First-principles data

According to r2SCAN, TaAl₂ in Cmmm has an average volume per atom of 15.9 Å^3/atom. At the PBE0 level, CaPbTi2O6 in Pmm2 shows a computed minimum direct band gap of 5.115 eV. According to PBE, ordered In₀.₅Ga₀.₅N in P4/mmm (fixed InScN₂ cell) has a bulk elastic modulus of 129 GPa. According to MACE-MPA-0 (machine-learned potential), MgZnGeO₄ in Imma (remark: without LO-TO splitting) has a highest-frequency Γ mode without LO–TO splitting of 627 cm^-1. At the AM05 level, LaIrSi₃ in I4mm ((110) biaxial strain, ε = -0.75%) shows an average volume per atom of 17.5 Å^3/atom. In the lab, unstrained LaIrSi3 (I4mm) shows a volume of 18.04 Å³/atom (diffraction). At the GW (G0W0 from PBE) level, InAl₂As₃ in I4̄m2 shows a computed minimum direct band gap of 2.028 eV. According to r2SCAN, RbInS₂ in I4̄2d (at p = 4.5 GPa) has a computed minimum direct band gap of 2.402 eV. According to PBE, Hf2V2Si3Ge in Pm (+2.4% biaxial strain in the (001) plane, other dimensions held) has a computed bandgap of 0.00 eV. At the PET-MAD-S 1.6 (machine-learned potential) level, PbSiGe₂ in P4̄m2 (uniaxial ε_[110] = +1%, ε⊥ = 0) shows a strain energy of 0.662 meV atom⁻¹ and an applied uniaxial stress (σ > 0 for tension) of 0.837 GPa. At the PBEsol level, InAl₅N₅As in P3m1 shows an average volume per atom of 12.8 Å^3/atom. At the PBE+D3(BJ) level, Ag₂HgGeS₄ in I4̄ shows a formation energy of -0.30 eV atom⁻¹. According to PBE, SiZrO₄ in I4̄m2 (-3.6% biaxial strain parallel to (001), zero out-of-plane strain) has a computed minimum direct band gap of 3.375 eV.